Calculated properties

Cs2TaNbS6 (Fm-3m) was studied in DFT-PBE (remark: without LO-TO splitting), where its top optical phonon equals 431 cm-1.
Within MACE-MPA-0+D3(BJ) (machine-learned potential), MoWS4 (C2/m) ((100) plane strained biaxially by +0.5%) is found to have a volume of 18.1 Å³/atom.
ZrNbO4 (R-3m) (-2.25% uniaxial strain along [11-20]) was studied in DFT-PBEsol, where its density of states within about 0.2 eV of the Fermi level equals 0.903 states/eV per atom, its energy relative to the unstrained cell equals 2.477 meV/atom and its uniaxial stress, positive in tension equals -3.133 GPa.
CaLaPd4Ge4 (C2/m) (uniaxially strained by -1.5% along [010]) was studied in DFT-PBEsol, where its density of states within about 0.2 eV of the Fermi level equals 0.565 states/eV per atom, its energy relative to the unstrained cell equals 1.632 meV/atom and its uniaxial stress, positive in tension equals -1.620 GPa.
Within DFT (r2SCAN), Hf2Ti6CN3 (C2/m) (-4.5% strain along the [100] axis, no transverse cell relaxation) is found to have a computed band gap of 0.00 eV.
Within PET-MAD-S 1.6 (machine-learned potential), rock-salt RbF is found to have a volume of 22.2 Å³/atom. Experimentally, it has a volume of 22.43 Å³/atom (diffraction).
Within mBJ, zinc-blende CdSe (F-43m) is found to have a computed smallest direct gap of 1.906 eV. Experiment gives it a band gap of 1.7 eV (zincblende, 300 K).
Within DFT-PBE, Li7AgO4 (P-43m) is found to have a lowest optical phonon at the zone centre (negative if imaginary) of -73.09 cm⁻¹, a mean electronic relative permittivity of 3.591, a long-wavelength refractive index (mean over directions) of 1.895 and a birefringence (extraordinary less ordinary index) of 0.000.
Pd2LiAg3H4 (Amm2) was studied in PET-OMat-S (machine-learned potential), where its lowest optical phonon at the zone centre (negative if imaginary) equals 38.78 cm⁻¹.
Within DFT (r2SCAN), Na2Mn2AsP (P4mm) (remark: not the ground state; doubtful: it includes the strain energy of another functional's geometry) is found to have an energy of formation of -0.42 eV/atom.
Within DFT-PBE, GaAlN2 (R3m) (R3m site ordering, fraction of unlike pairs = 50%) is found to have a density of 4.613 g/cm³ and a mean distance to the nearest neighbour of 1.919 Å.
Within DFT-PBEsol, rock-salt GeSe (Fm-3m) is found to have a volume of 21.4 Å³/atom. As measured, GeSe (Pnma) has a volume of 22.57 Å³/atom (diffraction).
Within PBE+D3(BJ), HfZrS2Se2 (P-3m1) ((0001)-plane biaxial strain: +2%, cell clamped out of plane) is found to have a mean distance to the nearest neighbour of 2.627 Å, a shortest distance from S to its first shell of neighbours of 2.568 Å and a longest distance from S to its first shell of neighbours of 2.568 Å.
Within DFT-PBEsol, tetragonal ZrO2 is found to have a static permittivity of 50.0. Experiment gives it a static permittivity of 26 (tetragonal, ceramic, 298 K, at 100 kHz).
Li2TaNbO6 (R3) ((11-20)-plane biaxial strain: +2.25%, cell clamped out of plane) was studied in DFT-PBE, where its mean electron mass equals 1.06 m_e.
Within HSE06@PBE, HfGe (F-43m) is found to have a computed band gap of 0.62 eV. In experiments on HfGe (Pnma), the band gap is 0 eV (metallic, no gap).
2H-CuAlO2 was studied in SevenNet-0 (machine-learned potential), where its energy relative to the P3m1 structure equals -445.8 meV/atom.
Within DFT (LDA), a sheet of SnHgSe2 is found to have a mean electron mass of 0.31 m_e.
Within DFT-PBEsol, Pt3HgO6 (Cmmm) is found to have a bulk modulus of 217 GPa.
Within DFT-PBE, a sheet of GaTeCl is found to have an electron affinity of 4.35 eV.
Within DFT-PBEsol, InAlAsSb (R3m) is found to have a lowest optical phonon at the zone centre (negative if imaginary) of 43.79 cm⁻¹.
rodolicoite (FePO4) was studied in hybrid DFT (HSE06) (remark: not the ground state), where its computed band gap equals 3.99 eV.
body-centered tetragonal Sn (I4/mmm) (uniaxially strained by -1.2% along [100]) was studied in DFT-PBEsol, where its density of states within about 0.2 eV of the Fermi level equals 0.540 states/eV per atom, its mean Fermi velocity equals 15.06 10⁵ m/s, its energy relative to the unstrained cell equals 0.495 meV/atom and its uniaxial stress, positive in tension equals -0.403 GPa.
MgZn2O3 (P3m1) ((0001) plane strained biaxially by +1.5%) was studied in DFT-PBE, where its volume equals 12.6 Å³/atom.